DFT results

| compound | symmetry | case | method | result | experimental value |
|---|---|---|---|---|---|
| cubic TaNb₃ | Fm3̄m | tantalum-site vanadium, 1/8 substitution | PBE | lattice constant a 6.604 Å; average bond length at the dopant site (8 nearest neighbors) 2.812 Å; relative change in mean atomic volume -0.755 % | - |
| triclinic CaFeP₂O₇ | P1̄ | - | PBEsol | lattice constant a 6.434 Å; b 6.456 Å; lattice constant c 6.593 Å | - |
| orthorhombic CoP | Pnma | - | r2SCAN | lattice constant a 5.023 Å; b 3.249 Å; lattice constant c 5.506 Å; ρ 6.646 g/cm³; mean nearest-neighbor separation 2.178 Å; shortest interatomic distance d_min 2.178 Å | a = 5.08, b = 3.28, c = 5.59 Å (powder X-ray diffraction, on the paper's own axes), density = 6.24 g/cm³ (MnP type) |
| tetragonal Pt₆GaBi | P4/mmm | point defect Ge_Ga, 1/4 substitution | PBE | lattice constant a 4.085 Å; lattice constant c 8.055 Å; average bond length at the dopant site (12 nearest neighbors) 2.803 Å; relative change in mean atomic volume 0.681 % | - |
| cubic SiC₂N₄ | Pn3̄m | point defect B_C, 1/8 substitution | PBE | lattice constant a 6.674 Å; average bond length at the dopant site (2 nearest neighbors) 1.309 Å; relative change in mean atomic volume -0.747 % | - |
| WMoN2 | Pmc21 | Sb substituting for Mo, 1 in 8 | r2SCAN | lattice constant a 2.865 Å; b 5.056 Å; lattice constant c 5.735 Å; average bond length at the dopant site (6 nearest neighbors) 2.370 Å; relative change in mean atomic volume 2.664 % | - |
| trigonal Hg₂Zn₂S₃Se | P3m1 | point defect Cd_Zn (site 1 of 4), 1/12 substitution | PBE | lattice constant a 4.090 Å; lattice constant c 27.11 Å; average bond length at the dopant site (4 nearest neighbors) 2.621 Å; relative change in mean atomic volume 0.993 % | - |
| B2 HfCo | - | - | PBE | lattice constant a 3.161 Å; ρ 12.48 g/cm³; mean nearest-neighbor separation 2.738 Å; shortest interatomic distance d_min 2.738 Å | a = 3.165 Å (primitive cubic, powder, mechanically alloyed) |
| 2H-AlN | - | point defect Ga_Al, 1/24 substitution | r2SCAN | lattice constant a 3.108 Å; lattice constant c 4.986 Å; average bond length at the dopant site (4 nearest neighbors) 1.945 Å; relative change in mean atomic volume 0.422 % | - |
| orthorhombic PbSnF₄ | C222₁ | point defect Sb_Sn, 1/4 substitution | PBEsol | lattice constant a 7.082 Å; b 7.384 Å; lattice constant c 8.047 Å; relative change in mean atomic volume -0.444 % | - |
| tetragonal NbRu₂Al | P4/mmm | - | PBE | lattice constant a 3.112 Å; lattice constant c 6.105 Å; ρ 9.043 g/cm³; mean nearest-neighbor separation 2.668 Å; shortest interatomic distance d_min 2.658 Å | - |
| NaAu2 | Fd-3m | - | PBE | lattice constant a 7.973 Å | a = 7.81 Å (Cu2Mg type (C15)) |
| rhombohedral ZnSiAs₂ | R3m | - | PBE | lattice constant a 4.005 Å; lattice constant c 19.48 Å | - |
| rock-salt NbC | - | - | LDA | lattice constant a 4.430 Å; ρ 8.018 g/cm³; mean nearest-neighbor separation 2.215 Å; shortest interatomic distance d_min 2.215 Å | a = 4.47 Å (fcc, 298 K), density = 7.6 g/cm³ (given as specific gravity) |
| Ti4Si3Ge | Fmmm | Zr substituting for Ti (site 2 of 2), 1 in 16 | r2SCAN | lattice constant a 7.330 Å; b 7.598 Å; lattice constant c 8.637 Å; average bond length at the dopant site (12 nearest neighbors) 2.847 Å; relative change in mean atomic volume 1.619 % | - |
| GeSi2N4 | P21/m | C substituting for N (site 2 of 4), 1 in 16 | PBEsol | lattice constant a 7.771 Å; b 2.986 Å; lattice constant c 7.770 Å; average bond length at the dopant site (3 nearest neighbors) 1.841 Å; relative change in mean atomic volume 1.239 % | - |